Relaxed structures from a DFT study of Pt on Al's site in AlN (P63mc)

They can include metastable forms, forms that only their symmetry keeps from distorting, and reference structures, such as a clean host or a free molecule. Many lattices were held, and may come from another functional.

A supercell with the defect (35 Al, 36 N and 1 Pt atoms, charge +1, net moment 2 μB), relaxed in r2SCAN:
72
Lattice="9.3154 0 0 4.6577 8.0673 0 0 0 9.952" pbc="T T T"
Al 3.15 1.811 0.032
Al 6.164 1.811 0.032
Al 4.656 4.482 0.005
Al 7.722 4.512 0.032
Al 10.906 4.512 0.032
Al 6.216 7.122 0.032
Al 12.413 7.122 0.032
Al 9.314 7.171 0.005
N 3.108 1.795 1.918
N 6.205 1.795 1.918
N 9.314 1.793 1.925
N 4.656 4.482 1.901
N 7.757 4.484 1.918
N 10.871 4.484 1.918
N 6.209 7.166 1.918
N 9.314 7.171 1.904
N 12.42 7.166 1.918
Al 1.584 0.877 2.506
Al 4.656 0.889 2.505
Al 7.729 0.877 2.506
Al 3.11 3.589 2.507
Al 6.202 3.589 2.507
Al 9.314 3.624 2.506
Al 4.657 6.267 2.507
Al 7.768 6.278 2.505
Al 10.86 6.278 2.505
N 1.541 0.902 4.405
N 4.656 0.892 4.395
N 7.772 0.903 4.405
N 3.108 3.588 4.396
N 6.205 3.588 4.396
N 9.314 3.573 4.405
N 4.657 6.27 4.396
N 7.765 6.276 4.395
N 10.863 6.277 4.395
Al 3.113 1.799 4.977
Al 6.2 1.799 4.977
Al 9.314 1.793 5.009
Al 4.656 4.482 4.992
Al 7.751 4.486 4.977
Al 10.877 4.486 4.977
Al 6.208 7.16 4.977
Al 9.314 7.171 4.992
Al 12.421 7.16 4.977
N 3.112 1.798 6.869
N 6.201 1.799 6.869
N 4.657 4.482 6.888
N 7.753 4.486 6.869
N 10.876 4.486 6.869
N 6.208 7.161 6.869
N 9.314 7.171 6.89
N 12.42 7.161 6.869
N 9.314 1.793 6.98
Al 1.596 0.871 7.435
Al 7.718 0.871 7.435
Al 9.314 3.636 7.435
Al 4.656 0.897 7.47
Al 3.106 3.586 7.467
Al 6.207 3.587 7.467
Al 4.656 6.272 7.467
Al 7.761 6.274 7.47
Al 10.868 6.274 7.47
N 1.722 0.798 9.334
N 7.592 0.798 9.334
N 9.314 3.782 9.334
N 4.657 0.897 9.368
N 3.104 3.585 9.371
N 6.209 3.585 9.371
N 4.657 6.275 9.371
N 7.761 6.274 9.368
N 10.868 6.274 9.368
Pt 9.314 1.793 9.841

A supercell with the defect (95 Al, 96 N and 1 Pt atoms, charge +1, net moment 2 μB), relaxed in r2SCAN:
192
Lattice="12.4205 0 0 6.2102 10.7565 0 0 0 14.928" pbc="T T T"
Al 3.168 1.812 0.029
Al 6.21 1.797 0.013
Al 9.251 1.812 0.029
Al 4.667 4.488 0.009
Al 7.754 4.488 0.009
Al 10.822 4.527 0.027
Al 14.021 4.526 0.028
Al 6.211 7.161 0.009
Al 9.313 7.17 0.012
Al 12.42 7.175 0.008
Al 15.528 7.169 0.013
Al 7.779 9.797 0.027
Al 17.062 9.795 0.029
Al 10.871 9.857 0.008
Al 13.969 9.857 0.008
N 3.114 1.797 1.913
N 6.21 1.794 1.91
N 9.305 1.797 1.913
N 12.419 1.792 1.899
N 4.658 4.482 1.907
N 7.762 4.482 1.907
N 10.859 4.488 1.912
N 13.981 4.487 1.913
N 6.21 7.17 1.907
N 9.313 7.17 1.91
N 12.42 7.169 1.908
N 15.527 7.169 1.91
N 7.764 9.849 1.912
N 17.077 9.849 1.913
N 10.866 9.861 1.908
N 13.974 9.86 1.908
Al 1.588 0.876 2.492
Al 4.667 0.893 2.507
Al 7.754 0.893 2.507
Al 10.832 0.876 2.493
Al 3.112 3.59 2.511
Al 6.21 3.587 2.502
Al 9.309 3.59 2.51
Al 12.42 3.627 2.492
Al 4.659 6.274 2.502
Al 7.762 6.274 2.501
Al 10.866 6.284 2.506
Al 13.975 6.284 2.506
Al 6.211 8.956 2.51
Al 9.323 8.958 2.506
Al 12.42 8.964 2.497
Al 15.518 8.957 2.507
N 1.546 0.901 4.383
N 4.657 0.897 4.4
N 7.765 0.897 4.4
N 10.876 0.901 4.383
N 3.106 3.586 4.403
N 6.211 3.586 4.397
N 9.316 3.586 4.403
N 12.421 3.577 4.383
N 4.658 6.275 4.397
N 7.763 6.275 4.397
N 10.869 6.274 4.4
N 13.973 6.274 4.4
N 6.211 8.964 4.403
N 9.315 8.965 4.4
N 12.421 8.964 4.394
N 15.527 8.965 4.4
Al 3.105 1.793 4.99
Al 6.21 1.795 4.989
Al 9.315 1.794 4.99
Al 12.42 1.793 4.998
Al 4.66 4.483 4.989
Al 7.76 4.483 4.989
Al 10.867 4.482 4.99
Al 13.974 4.482 4.99
Al 6.21 7.168 4.989
Al 9.314 7.17 4.989
Al 12.42 7.173 4.989
Al 15.527 7.17 4.989
Al 7.762 9.86 4.99
Al 10.87 9.859 4.989
Al 13.971 9.859 4.989
Al 17.079 9.859 4.99
N 3.099 1.789 6.888
N 6.21 1.793 6.884
N 9.32 1.789 6.889
N 12.42 1.792 6.893
N 4.657 4.481 6.884
N 7.762 4.482 6.884
N 10.873 4.478 6.888
N 13.967 4.478 6.888
N 6.21 7.171 6.884
N 9.314 7.17 6.884
N 12.42 7.172 6.884
N 15.526 7.17 6.884
N 7.762 9.866 6.888
N 10.869 9.859 6.884
N 13.971 9.859 6.884
N 17.078 9.866 6.888
Al 1.551 0.897 7.487
Al 4.659 0.894 7.471
Al 7.761 0.894 7.471
Al 10.869 0.897 7.487
Al 3.107 3.586 7.47
Al 6.21 3.586 7.473
Al 9.314 3.586 7.47
Al 12.42 3.584 7.487
Al 4.658 6.274 7.473
Al 7.762 6.274 7.473
Al 10.869 6.277 7.471
Al 13.972 6.277 7.471
Al 6.21 8.962 7.47
Al 9.318 8.963 7.471
Al 12.42 8.964 7.475
Al 15.523 8.963 7.471
N 1.547 0.9 9.399
N 4.659 0.895 9.368
N 7.762 0.895 9.368
N 10.874 0.9 9.399
N 3.108 3.587 9.367
N 6.211 3.586 9.37
N 9.313 3.588 9.367
N 12.421 3.579 9.399
N 4.658 6.275 9.37
N 7.763 6.275 9.37
N 10.869 6.277 9.368
N 13.973 6.277 9.368
N 6.211 8.961 9.367
N 9.318 8.964 9.368
N 12.421 8.964 9.373
N 15.524 8.964 9.368
Al 3.117 1.798 9.952
Al 6.21 1.794 9.954
Al 9.303 1.798 9.952
Al 12.42 1.793 9.98
Al 4.661 4.484 9.957
Al 7.76 4.484 9.957
Al 10.858 4.489 9.952
Al 13.984 4.489 9.952
Al 6.21 7.168 9.957
Al 9.315 7.171 9.955
Al 12.42 7.172 9.958
Al 15.526 7.17 9.954
Al 7.764 9.847 9.952
Al 17.077 9.847 9.952
Al 10.869 9.86 9.958
Al 13.972 9.859 9.958
N 3.119 1.8 11.848
N 9.3 1.8 11.848
N 10.855 4.49 11.849
N 13.986 4.49 11.848
N 7.763 9.844 11.849
N 17.077 9.843 11.848
N 6.21 1.795 11.852
N 4.66 4.483 11.858
N 7.761 4.483 11.858
N 6.21 7.168 11.858
N 9.313 7.169 11.853
N 12.42 7.17 11.859
N 15.528 7.169 11.853
N 10.867 9.86 11.859
N 13.973 9.86 11.859
N 12.42 1.792 11.977
Al 1.605 0.867 12.411
Al 4.668 0.896 12.444
Al 7.752 0.896 12.444
Al 10.815 0.866 12.409
Al 3.113 3.59 12.443
Al 6.21 3.586 12.444
Al 9.308 3.59 12.443
Al 12.421 3.645 12.412
Al 4.658 6.275 12.444
Al 7.763 6.275 12.444
Al 10.863 6.284 12.445
Al 13.978 6.284 12.444
Al 6.21 8.956 12.443
Al 9.321 8.955 12.445
Al 12.42 8.964 12.447
Al 15.519 8.954 12.444
N 1.736 0.793 14.31
N 10.683 0.79 14.309
N 4.679 0.894 14.343
N 7.742 0.894 14.343
N 3.111 3.589 14.346
N 6.211 3.586 14.346
N 9.312 3.588 14.346
N 12.422 3.795 14.31
N 4.658 6.275 14.346
N 7.764 6.275 14.346
N 10.86 6.294 14.343
N 13.982 6.294 14.343
N 9.328 8.947 14.343
N 15.513 8.946 14.343
N 6.211 8.96 14.346
N 12.421 8.964 14.346
Pt 12.416 1.789 14.784

A supercell with the defect (35 Al, 36 N and 1 Pt atoms, charge +1, net moment 2 μB), relaxed in HSE06 with r2SCAN's correction to the forces for the k-mesh:
72
Lattice="9.3133 0 0 4.6567 8.0656 0 0 0 9.9491" pbc="T T T"
Al 3.152 1.811 0.034
Al 6.162 1.811 0.034
Al 4.657 4.481 0.005
Al 7.722 4.512 0.034
Al 10.905 4.512 0.034
Al 6.216 7.12 0.034
Al 12.411 7.12 0.034
Al 9.314 7.17 0.005
N 3.106 1.793 1.919
N 6.202 1.793 1.919
N 9.311 1.79 1.892
N 4.654 4.479 1.901
N 7.753 4.481 1.919
N 10.868 4.481 1.919
N 6.206 7.162 1.919
N 9.311 7.167 1.903
N 12.416 7.162 1.919
Al 1.582 0.878 2.501
Al 4.656 0.888 2.506
Al 7.731 0.878 2.501
Al 3.111 3.589 2.507
Al 6.201 3.589 2.507
Al 9.313 3.619 2.501
Al 4.656 6.265 2.507
Al 7.767 6.277 2.506
Al 10.859 6.277 2.506
N 1.541 0.906 4.402
N 4.659 0.894 4.394
N 7.777 0.906 4.402
N 3.111 3.589 4.395
N 6.207 3.589 4.395
N 9.316 3.572 4.402
N 4.659 6.271 4.395
N 7.767 6.277 4.395
N 10.864 6.278 4.394
Al 3.113 1.799 4.975
Al 6.201 1.799 4.975
Al 9.313 1.793 5.013
Al 4.657 4.481 4.991
Al 7.752 4.485 4.975
Al 10.875 4.485 4.975
Al 6.207 7.159 4.975
Al 9.313 7.17 4.991
Al 12.419 7.16 4.975
N 3.11 1.796 6.867
N 6.199 1.796 6.868
N 4.654 4.479 6.887
N 7.75 4.482 6.867
N 10.872 4.483 6.868
N 6.205 7.158 6.868
N 9.311 7.167 6.889
N 12.416 7.158 6.868
N 9.311 1.79 6.996
Al 1.6 0.868 7.437
Al 7.713 0.868 7.437
Al 9.313 3.64 7.437
Al 4.656 0.897 7.468
Al 3.106 3.585 7.465
Al 6.207 3.586 7.465
Al 4.656 6.271 7.465
Al 7.76 6.272 7.468
Al 10.866 6.272 7.468
N 1.719 0.804 9.339
N 7.6 0.804 9.339
N 9.316 3.776 9.339
N 4.659 0.899 9.366
N 3.106 3.587 9.369
N 6.212 3.587 9.369
N 4.659 6.276 9.369
N 7.763 6.275 9.366
N 10.869 6.275 9.366
Pt 9.314 1.792 9.817

A supercell with the defect (35 Al, 36 N and 1 Pt atoms, charge +1, net moment 2 μB), relaxed in PBEsol with r2SCAN's correction to the forces for the k-mesh:
72
Lattice="9.3391 0 0 4.6695 8.0879 0 0 0 9.9644" pbc="T T T"
Al 3.158 1.819 0.036
Al 6.181 1.819 0.036
Al 4.671 4.494 0.004
Al 7.744 4.522 0.035
Al 10.937 4.522 0.036
Al 6.231 7.142 0.035
Al 12.448 7.139 0.037
Al 9.339 7.189 0.005
N 3.115 1.799 1.925
N 6.218 1.798 1.925
N 9.335 1.794 1.889
N 4.667 4.491 1.905
N 7.774 4.493 1.925
N 10.898 4.493 1.925
N 6.223 7.181 1.925
N 9.336 7.187 1.907
N 12.45 7.18 1.925
Al 1.582 0.883 2.499
Al 4.669 0.89 2.509
Al 7.756 0.883 2.5
Al 3.12 3.599 2.511
Al 6.218 3.599 2.511
Al 9.338 3.624 2.499
Al 4.669 6.282 2.511
Al 7.789 6.294 2.509
Al 10.888 6.294 2.509
N 1.545 0.909 4.409
N 4.672 0.896 4.403
N 7.799 0.909 4.409
N 3.12 3.6 4.404
N 6.224 3.6 4.404
N 9.342 3.581 4.409
N 4.673 6.288 4.404
N 7.789 6.295 4.403
N 10.894 6.295 4.403
Al 3.121 1.804 4.981
Al 6.218 1.804 4.981
Al 9.339 1.797 5.02
Al 4.67 4.494 4.999
Al 7.774 4.497 4.981
Al 10.905 4.497 4.981
Al 6.225 7.18 4.981
Al 9.339 7.189 5
Al 12.454 7.179 4.981
N 3.118 1.801 6.878
N 6.215 1.801 6.879
N 4.667 4.491 6.899
N 7.771 4.495 6.879
N 10.902 4.494 6.878
N 6.222 7.177 6.879
N 9.336 7.187 6.902
N 12.451 7.177 6.878
N 9.336 1.795 7.006
Al 7.734 0.87 7.449
Al 1.604 0.871 7.45
Al 4.669 0.9 7.479
Al 3.115 3.595 7.476
Al 6.224 3.595 7.476
Al 9.339 3.649 7.45
Al 4.669 6.289 7.476
Al 7.781 6.29 7.48
Al 10.897 6.289 7.479
N 1.726 0.807 9.353
N 7.617 0.803 9.353
N 4.672 0.903 9.381
N 3.117 3.598 9.384
N 6.229 3.597 9.384
N 9.343 3.789 9.353
N 4.673 6.293 9.384
N 7.784 6.293 9.382
N 10.899 6.292 9.381
Pt 9.336 1.796 9.812
